At the r²SCAN level, orthorhombic BaGa3Rh (Imma) shows a cell volume per atom of 22 Å3/atom. According to r²SCAN, BaGaSiH (P3m1) has a cell volume per atom of 21 Å3/atom. As measured, BaGaSiH (P3m1) has a volume of 21.11 Å³/atom (diffraction). According to r²SCAN, tetragonal HfSbTi (P4/nmm) has a cell volume per atom of 20 Å3/atom. At the r²SCAN level, monoclinic Ca2In2LaNi4 (C2/m) shows a cell volume per atom of 20 Å3/atom. According to r2SCAN+rVV10, trigonal Cu2PtTe6 (P-31m) has a cell volume per atom of 24 Å3/atom. At the r²SCAN level, hexagonal Fe6Ge6Hf (P6/mmm) shows a cell volume per atom of 14 Å3/atom. Experimentally, Fe6Ge6Hf (P6/mmm) has a volume of 13.48 Å³/atom (diffraction). At the r²SCAN level, triclinic Ba3Mo4O16Sr (P1) shows a cell volume per atom of 16 Å3/atom. At the r²SCAN level, orthorhombic Zn3Zr2 (Fdd2) shows a cell volume per atom of 18 Å3/atom. According to r2SCAN+rVV10, rhombohedral WTe2 (tungsten telluride) (R3m) has a cell volume per atom of 26 Å3/atom. At the r²SCAN level, Cu3AuGe (Cmcm) shows a cell volume per atom of 14 Å3/atom. According to r²SCAN, ScTi2PtN (I4/mcm) has a cell volume per atom of 14 Å3/atom. According to r²SCAN, Ca2Mo2Si2C (C2/m) has a cell volume per atom of 18 Å3/atom. According to r²SCAN, Sr2Pt2Au (C2/c) has a cell volume per atom of 24 Å3/atom. According to r2SCAN+U, cubic Ba2NaO6Pu (Fm-3m) has a cell volume per atom of 15 Å3/atom. According to r2SCAN+rVV10, tetragonal AlAu2GaSe4 (I-4) has a cell volume per atom of 24 Å3/atom. According to r²SCAN, CrRuRhGa (F-43m) has a cell volume per atom of 13 Å3/atom. At the r2SCAN+rVV10 level, triclinic C17H17N3O4 (P1) shows a cell volume per atom of 9 Å3/atom. Experimentally, it has a volume of 9.09 Å³/atom (100 K, diffraction). According to r2SCAN+rVV10, monoclinic Na3Se6Sm2Tm (C2/m) has a cell volume per atom of 26 Å3/atom. At the r²SCAN level, monoclinic Mn2S4Ti (Cm) shows a cell volume per atom of 18 Å3/atom. According to r²SCAN, tetragonal Au5Cs8I (I-4) has a cell volume per atom of 47 Å3/atom. According to r²SCAN, MgIn2S4 (Pnma) has a cell volume per atom of 23 Å3/atom. Measurements on MgIn2S4 (Fd-3m) find a volume of 21.80 Å³/atom (diffraction). According to r²SCAN, rhombohedral Li3LuS3 (R-3) has a cell volume per atom of 19 Å3/atom. According to r²SCAN, MgAg4Zn8 (Pmm2) has a cell volume per atom of 16 Å3/atom. At the r²SCAN level, rhombohedral LaO3Sb (R3m) shows a cell volume per atom of 21 Å3/atom.